First-principles data

crystal & space group & system & observed & method & remark & result \\
\hline
Y2Ga2AlInN6 & P1 & -0.8% biaxial strain in the (001) plane & - & DFT-r2SCAN & - & average electron effective mass 0.36 mₑ \\
Na2TaNbO6 & R3 & - & - & DFT-PBEsol & - & calculated bandgap 2.74 eV \\
Fe₂Co₃Pt₃ & P4mm & - & - & DFT-PBEsol & - & formation energy from the elements -0.10 eV atom⁻¹ \\
MoPb2 & P6422 & -2.25% uniaxial strain along [1-100] & - & DFT-PBEsol & - & avg. transverse strain ε_T 0.653 % \\
Sn₂SiGe₃ & P3m1 & +1.5% (0001) biaxial strain & - & DFT-r2SCAN & - & cell parameter a 4.248 Å; c 20.66 Å; calculated density 4.972 g cm⁻³; mean distance to the closest neighbouring atom 2.558 Å; minimum distance from Sn to its nearest neighbors 2.604 Å; largest Sn–ligand distance in the first coordination shell 2.677 Å \\
SnTi₃CGe₃ & Cm & - & - & DFT-PBE & - & average volume per atom 16.9 Å³/atom \\
RuNiGe₂ & Pmc2₁ & - & - & DFT-PBEsol & - & density of states within about 0.2 eV of the Fermi energy 0.298 states/eV per atom \\
PdNiSi₂ & Pmn2₁ & (100) in-plane biaxial strain of -3%, no out-of-plane cell relaxation & - & vdW-DF-C09 & - & density of states within about 0.2 eV of the Fermi energy 0.232 states/eV per atom \\
Mg₅CdO₆ & C2/m & - & - & MS2 & doubtful & m_h* (harmonic average over directions) 2.886 mₑ \\
W₂MoO₉ & Cmmm & +2% axial strain along [100] at fixed cross-section & - & DFT-PBE & doubtful & strain energy 6.421 meV/atom \\
CdHg₃Te₄ & P4̄m2 & shear strain of +4.5% between the [100] and [001] directions & - & r²SCAN+D4 & - & strain energy 3.899 meV/atom; σ_shear 0.841 GPa \\
PtPdSi₂ & Pmc2₁ & +3% (001) biaxial strain & - & DFT-PBE & - & density of states within about 0.2 eV of the Fermi energy 0.274 states/eV per atom \\
Au & - & - & volume = 16.96 Å³/atom (diffraction) & DFT-PBE & - & average volume per atom 18.2 Å³/atom \\
RhTi₅Al₆ & P4/mmm & - & - & DFT-PBEsol & - & calculated density 4.527 g cm⁻³; mean distance to the closest neighbouring atom 2.752 Å; cell parameter a 2.832 Å; c 23.06 Å; average distance from the Ti site to its 8 nearest neighbors 2.824 Å \\
In₃PAs₂ & Imm2 & - & - & GFN1-xTB (tight binding) & - & lowest zone-center optical phonon frequency (negative if imaginary) 26.44 1/cm \\
SnCl₄ & P4̄3m & - & - & rev-vdW-DF2 & - & isotropic shear modulus μ (Hill approximation) 4.36 GPa; VRH Young's modulus 10.64 GPa; C11 10.78 GPa; C12 4.07 GPa; C44 5.21 GPa \\
InH2F & P4/mmm & - & - & DFT-PBE & without LO-TO splitting & highest Γ-point phonon frequency 1578 1/cm \\
TiAg₃ & Pm3̄m & - & - & EAM (force field) & without LO-TO splitting & highest Γ-point phonon frequency 222 1/cm \\
TiHfS4 & P3m1 & - & - & PBE+D3(BJ) & doubtful: the gap is so narrow that the bands may be inverted & average electron effective mass 0.92 mₑ \\
BaPbSn₂O₆ & Amm2 & -0.5% (001) biaxial strain & - & DFT-PBE & - & average electron effective mass 0.23 mₑ \\
InGa4As5 & Imm2 & - & - & SevenNet-l3i5 (machine-learned potential) & - & formation energy from the elements -0.32 eV atom⁻¹ \\
Au3In2Ag & C2/m & - & - & WC & - & average volume per atom 18.9 Å³/atom \\
LaMnZn₂ & P4/mmm & treated as non-magnetic & - & DFT-PBE & - & density of states within about 0.4 eV of the Fermi energy 1.480 states/eV per atom; energy relative to the FM-initialized state 1015 meV per Mn atom \\
W₂Mo₂Se₃Te₅ & P3m1 & shear strain of +3.38% between the [11̄00] and [0001] directions & - & HSE06@PBE & - & calculated minimum direct energy gap 1.273 eV \\
Li₂NbSbO₆ & R3 & - & - & HSE06@PBE & - & calculated bandgap 4.93 eV \\
BaPbZr₂O₆ & P4/mmm & (001) in-plane biaxial strain of +1%, no out-of-plane cell relaxation & - & HSE06@PBE & - & calculated minimum direct energy gap 4.832 eV \\
cubic SrNbO₃ & - & (001) in-plane biaxial strain of +2.4%, no out-of-plane cell relaxation & - & DFT-PBEsol & - & mean in-plane stress (negative in compression) 9.444 GPa \\
zinc-blende HgSe & F4̄3m & - & volume = 27.98 Å³/atom (diffraction) & DFT (LDA) & - & average volume per atom 28.1 Å³/atom \\
InB₄P₅ & Cm & - & - & DFT-PBEsol & - & density of states within about 0.2 eV of the Fermi energy 0.094 states/eV per atom \\
InGaAsSb & Pmm2 & - & - & PET-OMat-S (machine-learned potential) & - & average volume per atom 29.9 Å³/atom \\
Ta₅NbC₂N₄ & Cm & - & - & PET-OMat-S (machine-learned potential) & - & average volume per atom 11.8 Å³/atom \\
CsTiOSe & Pmm2 & - & - & vdW-DF2 & - & density of states within about 0.2 eV of the Fermi energy 0.411 states/eV per atom; mean Fermi speed 1.647 10⁵ m/s; spin polarisation in the vicinity of the Fermi level 82.26 %; largest on-site spin moment 0.904 μ_B \\